Computed values

Formula, Symmetry, System, Theory, Atomic volume [Å3/atom], measured
KNaPdF4, Fmm2, -, SevenNet-l3i5+D3(BJ) (machine-learned potential), 16.2, -
trigonal ScGaN2, P3m1, -, DFT-PBE, 13.2, -
orthorhombic ditantalum pentoxide (Ta2O5), Pmmn, -, DFT (LDA), 13.5, Ta2O5 (Pmmm): volume 12.73 Å³/atom (diffraction)
tetragonal potassium trifluorocobaltate(II) (KCoF3), P4/mmm, under 1.5 GPa pressure, MACE-MPA-0 (machine-learned potential), 13.9, KCoF3 (Pm-3m) at ambient pressure: volume 13.49 Å³/atom (diffraction)